| formula | space group | theory | V/N [Å^3/atom] | experiment |
|---|---|---|---|---|
| PtTi | No. 198 | PET-OMAD-S (machine-learned potential) | 15.6 | PtTi (Pm-3m): volume = 16.26 Å³/atom (diffraction) |